Calculated properties

Calculations on MnFeGa2F10 (space group C2/m) (+3% biaxial strain in the (001) plane) with PBE yield a magnetic moment of 0.64 μB/atom.
Calculations on Fe2Co3Pt7Ni2 (space group P4mm) with SevenNet-0 (machine-learned potential) yield a lowest zone-center optical phonon frequency (negative if imaginary) of 24.42 cm-1.
With PBEsol, we obtain for MgCdZnO3 (space group P3m1) a calculated electronic band gap of 1.04 eV.
With PBE, we obtain for SiO2 (space group Fd-3m) (ε_[111] = -2.4%, uniaxial) an E_strained − E_unstrained of 6.674 meV/atom and a σ (uniaxial, tension positive) of -4.912 GPa.
Calculations on GeTiO3 (space group P4mm) with PET-MAD-S 1.6 (machine-learned potential) yield a mean atomic volume of 12.8 Å^3/atom.
With Stillinger-Weber (force field), we obtain for Cd2Zn2S3Se (space group P3m1) (+1.5% uniaxial strain along [0001]) an E_strained − E_unstrained of 1.801 meV/atom and a σ (uniaxial, tension positive) of 1.695 GPa.
With WC, we obtain for a two-dimensional crystal of SnSe a calculated direct band gap of 0.727 eV.
With r2SCAN, we obtain for Ta3W2Ru5 (space group P2/m) (ε_biax = +2% in the (001) plane, all other strains zero) an average DOS within approximately ±0.2 eV of the Fermi level of 0.574 states/eV per atom.
In the lab, unstrained NaNO3 (nitratine, R-3c) shows a refractive index of 1.5 (at 589 nm, mean refractive index). In the lab, unstrained NaNO3 (nitratite, R-3c) shows a size of the birefringence of 0.251 (at 589 nm, uniaxial negative). With PBEsol, we obtain for soda niter (NaNO3) (biaxially strained by -0.75% in the (0001) plane) a lowest zone-center optical phonon frequency (negative if imaginary) of 65.32 cm-1, an orientationally averaged electronic relative permittivity ε_r,∞ of 2.285, an orientationally averaged refractive index in the long-wavelength limit of 1.512 and a birefringence Δn (n_e − n_o) of -0.231.
Calculations on MoVB2 (space group I4_1md) with MACE-MPA-0 (machine-learned potential) yield a bulk modulus of 291 GPa.
With GW (G₀W₀@PBE), we obtain for BaCa2S3 (space group P-3m1) (on the lattice of BaSr2S3) a calculated direct band gap of 4.278 eV.
Experiment gives Fe (Im-3m) a shear modulus of 81 GPa (298 K), a Young's modulus of 210 GPa (welded) and a C11 of 237 GPa (α, bcc, single crystal, 298 K). Calculations on bcc Fe with PBEsol yield an average DOS within approximately ±0.2 eV of the Fermi level of 0.942 states/eV per atom, a mean Fermi speed of 4.122 10⁵ m/s, a spin polarisation in the vicinity of the Fermi level of 46.09 %, a modulus of rigidity (Hill average) of 104.6 GPa, a modulus of elasticity (Hill average) of 270.7 GPa and a C11 of 317.9 GPa.
Measurements on TaNO (P21/c) find a volume of 10.66 Å³/atom (diffraction). Calculations on baddeleyite-type TaNO with PBE yield a mean atomic volume of 10.9 Å^3/atom.
Calculations on MgSe2O5 (space group C2/c) (ε_[001] = -1.2%, uniaxial) with PBEsol yield a calculated electronic band gap of 3.25 eV.
With PBEsol, we obtain for YScIn2N4 (space group Imma) (46% unlike-species pairs, Imma ordering) a total energy with respect to the Cmmm-ordered phase of -16.15 meV/atom.
With PBE, we obtain for NbV3O8 (space group Cmmm) a lattice parameter a of 6.556 Å, a b lattice parameter of 6.593 Å, a c of 5.847 Å, a calculated density of 4.912 g cm⁻³, an average nearest-neighbor distance of 1.954 Å and a shortest bond length from V to its first coordination sphere of 1.921 Å.